Compound	Symmetry	Method	Finite-temperature volume V at 300 K (DFT-PBEsol, vibrations included) [Å3/atom]	experiment
Ti₂ZnC MAX phase	-	PBEsol, at 300 K with vibrations	13.55	-
BaAl₂Si₂	Pnma	PBEsol, at 300 K with vibrations	23.02	volume = 23.12 Å³/atom (10 K, diffraction)
Mg₂Pd₅Hg₂Cd	P4/mmm	PBEsol, at 300 K with vibrations	16.51	-
Th₃Bi₄	I4̄3d	PBEsol, at 300 K with vibrations	31.21	-
NaZr₃TiN₅	C2/m	PBEsol, at 300 K with vibrations	11.44	-
TbRhIn	P6̄2m	PBEsol, at 300 K with vibrations	20.78	volume = 21.02 Å³/atom (diffraction)
MgV2CN2	P-3m1	PBEsol, at 300 K with vibrations	9.05	-
Th₂Ge	I4/mcm	PBEsol, at 300 K with vibrations	26.91	-
Zr₅AlSb₃	P6₃/mcm	PBEsol, at 300 K with vibrations	20.79	-
PrOs₂B₂	Fddd	PBEsol, at 300 K with vibrations	15.05	-
ScNiC₂	P4/nmm	PBEsol, at 300 K with vibrations	10.09	-
Ga3Si5P2	I-4m2	PBEsol, at 300 K with vibrations	20.51	-